First-principles data

La2Zr2O7 (Fd-3m), Gd substituting for La, 1 in 8; PBEsol; calculated widest gap near the Fermi level 3.142 eV; calculated gap between filled and empty levels 3.142 eV
InGa6P2As5 (Imm2); PBEsol; calculated widest gap near the Fermi level 0.478 eV; calculated gap between filled and empty levels 0.478 eV
InNH5OF4 (P-1); mBJ; calculated widest gap near the Fermi level 8.146 eV; calculated gap between filled and empty levels 8.146 eV
AlAsIn2P2 (Cm), neutral oxygen interstitial, 36-atom cell; r2SCAN50+SOC; calculated widest gap near the Fermi level 3.924 eV; calculated gap between filled and empty levels 3.924 eV
ordered Cd0.5Hg0.5Te (P21/c), neutral tellurium vacancy (site 2 of 2), 32-atom cell; LDA; calculated widest gap near the Fermi level 0.593 eV; calculated gap between filled and empty levels 0.593 eV
Cu2S2Se2SiZn (C2), nickel substituting for copper, 1 in 8; PBEsol; calculated widest gap near the Fermi level 0.422 eV; calculated gap between filled and empty levels 0.000 eV
MgZrRhAl (F-43m), neutral Mg-on-Rh antisite, 32-atom cell; HSE06; calculated widest gap near the Fermi level 0.412 eV; calculated gap between filled and empty levels 0.000 eV
KLiS (P63/mmc); DD-PBE0; calculated widest gap near the Fermi level 4.888 eV; calculated gap between filled and empty levels 4.888 eV
AgAlSe2 (R-3m); AM05; calculated widest gap near the Fermi level 0.850 eV; calculated gap between filled and empty levels 0.850 eV; vs measured: AgAlSe2 (chalcopyrite, I-42d): band gap 2.55 eV
BiBO3 (P21/c), As substituting for Bi, 1 in 8; HSE06; calculated widest gap near the Fermi level 4.547 eV; calculated gap between filled and empty levels 4.547 eV
HP3-silicon disulfide, gallium substituting for silicon, 1 in 8; PBEsol+D3(BJ) (remark: doubtful: the moment doesn't fit the electron count, so bands are partly filled on this k-mesh); calculated widest gap near the Fermi level 3.018 eV; calculated gap between filled and empty levels 0.000 eV
BaLa2O4 (Fd-3m), rubidium substituting for barium, 1 in 4; vdW-DF-cx (remark: doubtful: the moment doesn't fit the electron count, so bands are partly filled on this k-mesh); calculated widest gap near the Fermi level 3.641 eV; calculated gap between filled and empty levels 0.000 eV
ordered K0.5Na0.5AlSi (P4mm), gallium substituting for aluminum, 1 in 16; HSE06; calculated widest gap near the Fermi level 0.308 eV; calculated gap between filled and empty levels 0.308 eV
ordered Ga0.6Al0.4P0.4Sb0.6 (Cm), neutral gallium antisite on the antimony site (site 3 of 3), 30-atom cell; HSE06; calculated widest gap near the Fermi level 0.628 eV; calculated gap between filled and empty levels 0.000 eV
CaGd2O4 (Fd-3m), neutral oxygen vacancy, 28-atom cell; PBE0; calculated widest gap near the Fermi level 3.271 eV; calculated gap between filled and empty levels 1.980 eV; net spin moment of the cell 56 μB; largest spin moment on one atom 6.930 μB
chalcopyrite CuAlS2 (I-42d), As substituting for Cu, 1 in 10; PBEsol; calculated widest gap near the Fermi level 1.004 eV; calculated gap between filled and empty levels 1.004 eV; vs measured: undoped CuAlS2 (I-42d): band gap 3.49 eV (300 K, optical)